{"compound": "BaScCuSe3", "space_group": "Cmcm", "system": "+1.5% uniaxial strain along [100]", "method": "DFT-HSE06", "computed smallest valence-to-conduction band gap at the same k-point [eV]": 1.852}
{"compound": "trigonal SiSn", "space_group": "P-3m1", "system": "under uniaxial strain of +1% in the [11-20] direction", "method": "PBE0", "remark": "doubtful", "computed smallest valence-to-conduction band gap at the same k-point [eV]": 1.422}
{"compound": "tetragonal antimony(III) oxide", "space_group": "P-421c", "method": "MS2", "computed smallest valence-to-conduction band gap at the same k-point [eV]": 2.155, "lab value": "Sb2O3 (Pccn): band gap 3.32 eV (powder, UV-Vis diffuse reflectance)"}
{"compound": "tetragonal sodium zinc arsenide (NaZn4As3)", "space_group": "P4/mmm", "method": "DFT-PBEsol", "remark": "doubtful: the gap is so narrow that the bands may be crossed or inverted", "computed smallest valence-to-conduction band gap at the same k-point [eV]": 0.079}
{"compound": "hexagonal Ca3Ag3As2Sb", "space_group": "P-62m", "method": "LAK", "remark": "doubtful: the gap is so narrow that the bands may be crossed or inverted", "computed smallest valence-to-conduction band gap at the same k-point [eV]": 0.017}
{"compound": "trigonal Zr2Sn2S5Se3", "space_group": "P3m1", "method": "PBE0-1/3", "computed smallest valence-to-conduction band gap at the same k-point [eV]": 3.287}
{"compound": "orthorhombic magnesium cadmium selenide (MgCdSe2)", "space_group": "Amm2", "system": "(100) in-plane biaxial strain of +1%", "method": "DFT-HSE06", "computed smallest valence-to-conduction band gap at the same k-point [eV]": 2.317, "median energy of optical transitions [eV]": 6.699, "strain energy [meV per atom]": 0.496, "mean in-plane stress (negative in compression) [GPa]": 0.373}
{"compound": "double perovskite strontium aluminum tantalate", "method": "DD-r2SCANH", "computed smallest valence-to-conduction band gap at the same k-point [eV]": 6.121, "median energy of optical transitions [eV]": 12.27}